Computed values

In3GaS3Se3 (R3), -1% biaxial strain in the (0001) plane
functional: LDA
E(ε) − E(0): 2.240 meV per atom
mean in-plane stress (negative in compression): -1.549 GPa

Ba2SeH2 (I4/mmm), -1% biaxial strain in the (100) plane
functional: HSE06
lattice constant c: 13.70 Å
ρ_calc: 4.950 g/cm³
mean nearest-neighbor separation: 2.788 Å
shortest Ba–neighbor distance in the first coordination shell: 2.615 Å
longest Ba bond length in the first coordination shell: 2.626 Å
perpendicular strain ε⊥ along the (100) normal: 0.392 %

Ni2B (dinickel boride) (I4/mcm), uniaxial [001] strain of -2.4%
functional: HSE06
volume per atom: 8.4 A^3/atom
measured: unstrained Ni2B (I4/mcm): volume 8.82 Å³/atom (diffraction)

SrSi2 (strontium disilicide) (R-3m)
functional: HSE06
D(E) averaged from about 0.2 eV below to about 0.2 eV above EF: 0.137 states/eV per atom